Computed values

| Formula | Space group | Case | Functional | Remark | Result | observed |
|---|---|---|---|---|---|---|
| chalcopyrite ZnGeP2 | I-42d, tetragonal | - | r2SCAN | - | length of lattice vector a 5.447 Å; cell parameter along the c axis 10.73 Å | a = 5.465 Å |
| Cs2ZrF6 | P-3m1 | (10-10) surface, 21.4 Å film | SevenNet-0+D3(BJ) (machine-learned potential) | - | surface energy γ 0.27 J m-2 | - |
| FeB-type HfSi | Pnma | (100) surface, 3.5 Å film | PBE | - | ⟨d_NN⟩ 2.551 Å; extent of the slab's atomic coordinates along the surface normal 1.947 Å; shortest nearest-neighbor distance 2.483 Å | - |
| CsRb | P21/m | (010) surface, 21.0 Å film | PBEsol | doubtful: the k-mesh, or the interpolation on it, may be too coarse | DOS near E_F (about ±0.2 eV) 0.999 states/eV per atom | - |
| SiO2 | P1, triclinic | N replacing O (site 5 of 8), N doping level: 6.25% | PBE0@PBE | - | theoretical maximum gap around the Fermi energy 3.625 eV; theoretical highest occupied to lowest unoccupied eigenvalue gap 3.461 eV; total spin magnetic moment of the cell 1 μ_B; largest local spin magnetic moment μ_spin 0.278 μ_B | undoped SiO2 (amorphous): band gap 8.9 eV (approximate) |
| Mg8ZnCdO10 | R-3m, rhombohedral | - | HSE06 | doubtful: it includes the strain energy of another functional's geometry | mixing enthalpy with respect to R-3m Mg4ZnO5 and R-3m Mg4CdO5 2.171 meV/atom | - |
| SrCdSi3 | I4mm, tetragonal | (100) surface, 7.0 Å thick film | revPBE+D3(BJ) | doubtful: it includes the strain energy of another functional's geometry | surface energy γ 0.88 J m-2 | - |
| MgF2 | Pa-3, cubic | (001) surface, 7.4 Å thick film | r2SCAN | - | surface energy γ 0.99 J m-2 | - |
| Cd4S2TeSe | Pm | - | Stillinger-Weber (force field) | - | cell volume per atom 27.6 Å^3/atom | - |
| In3Ga2As5 | Cm, monoclinic | (010) surface, 6.4 Å thick film | PBE | - | IP 4.95 eV | - |
| GaS | R-3m, rhombohedral | nanosheet, number of layers: 3 | PBE+D3(BJ) | - | theoretical electronic band gap 1.79 eV | GaS (3-layer polytype, R-3m): band gap 2.55 eV (film, room-temperature photoluminescence) |
| KLaHf2O6 | I-42m, tetragonal | Na replacing K, substituted fraction x = 1/4 | HSE06 | - | theoretical maximum gap around the Fermi energy 5.666 eV; theoretical highest occupied to lowest unoccupied eigenvalue gap 5.666 eV | - |
| Au2O3 | Fdd2, orthorhombic | (010) surface, 12.8 Å thick film | PBEsol | - | EA 6.32 eV | - |
| NbWS4 | - | neutral missing S atom (next to 2 Nb and 1 W) in a sheet, 36 atoms per supercell | PBE | doubtful | workfunction 5.74 eV | - |
| Sc2InAl2N5 | Cm, monoclinic | - | PBE | - | mean bond length at the Al site for 5-fold coordination 2.085 Å | - |
| BiSeBr | Pnma | - | r2SCAN | - | cell volume per atom 32.0 Å^3/atom | - |
| Sn2SSe | P2_1/m, monoclinic | nanosheet, number of layers: 2 | LDA | - | EA 3.86 eV | - |
| NbWS2Se2 | P-6m2, hexagonal | neutral S-on-Se antisite, 24 atoms per supercell, pure elements as reference | PBE | doubtful: it includes the strain energy of another functional's geometry | defect formation enthalpy ΔH_f -0.59 eV | - |
| α-Ti | - | (10-10) surface, 5.0 Å thick film | PBEsol | - | workfunction 4.06 eV | Ti (P63/mmc): work function 4.2 eV (photoelectric emission) |
| L10 PdAu | - | - | rev-vdW-DF2 | - | mixing enthalpy (reference states: Pd and Au, both in space group Fm-3m) -79.43 meV/atom | - |
| HfZrTiN3 | Imm2, orthorhombic | (010) surface, 9.0 Å thick film | PBE | - | DOS near E_F (about ±0.2 eV) 0.467 states/eV per atom | - |
| MgZnSSe | P3m1, trigonal | (11-20) surface, 4.0 Å thick film | RPBE+D3 | - | EA 3.11 eV | - |
| Ca3GeO | Imma, orthorhombic | - | PBE+D3(BJ) | doubtful: it includes the strain energy of another functional's geometry | formation energy -1.66 eV per atom | - |
| RuIr | P4/mmm, tetragonal | - | r2SCAN+rVV10 | - | cell volume per atom 13.8 Å^3/atom | - |